monoclinic gallium(III) selenide in C2/m, no. 12, two-dimensional structure, 2 layers
functional: HSE06+D3(BJ)
E_vac − E_CBM: 3.6 eV

LaHfNbN3 in P21/m, (100) surface, 11.1 Å film
functional: DFT (r2SCAN)
E_vac − E_F: 3.0 eV

trigonal MgZn2SSe2 in P3m1, no. 156, (11-20) surface plane, 6.0 Å film
functional: DFT (r2SCAN)
E_vac − E_CBM: 3.3 eV

Co2Pt2NiAl, (010)-oriented film, about 7 Å thick (on the ordered crystal's own axes), with Cu for the outermost Al
functional: DFT-PBEsol
net magnetization: 0.7 μB per atom

trigonal Hf3Ti2Se9Te in P3m1, no. 156, neutral Te_Ti (next to 6 Se), 45-atom cell, from the pure elements
functional: rVV10
ΔE_f: 3.4 eV

tetragonal EuFe2P2 in I4/mmm, no. 139, (101) surface plane, 3.5 Å film
functional: hybrid DFT (HSE06)
net magnetization: 2.5 μB per atom

MoRu6Al5 in Immm, (001) surface, 6.3 Å film
functional: HISS
remark: doubtful: it includes the strain energy of another functional's geometry
surface energy σ: 2.6 J/m^2

rhombohedral copper chromium disulfide in R3m, no. 160
functional: WC
calculated largest gap near E_F: 0.271 eV
calculated occupied-unoccupied gap: 0.271 eV
experiment: CuCrS2 (R3m): band gap = 0.83 eV (nanostructure, UV-vis-NIR absorption)

MnIr2Al3 in P4/mmm
functional: DFT-PBEsol
elastic stiffness constant C13: 144.7 GPa
elastic stiffness constant C33: 273.0 GPa
elastic stiffness constant C44: 142.9 GPa
largest atomic spin magnetic moment: 1.623 Bohr magnetons
ν_VRH: 0.264
longitudinal sound velocity v_l (polycrystalline): 5.690 km s⁻¹

monoclinic ZnTaVO6 in Cm, no. 8
functional: DFT (r2SCAN)
crystallographic density D_x: 6.233 g cm⁻³
average nearest-neighbor distance ⟨d_NN⟩: 1.811 Å
unit-cell parameter a: 9.539 Å
lattice parameter b: 3.675 Å
mean bond length at the V site for 4-fold coordination: 1.795 Å
mean bond length at the Ta site for 4-fold coordination: 1.891 Å

monoclinic Hf3TiS5Se3 in Cm, no. 8, two-dimensional structure, 2 layers
functional: rVV10
cleavage energy: 0.4 J/m^2

tetragonal ScPt5Zn4 in P4/mmm, no. 123
functional: DFT-PBEsol
wavenumber of the lowest-lying optical phonon at the Brillouin zone centre (negative if imaginary): 43.13 1/cm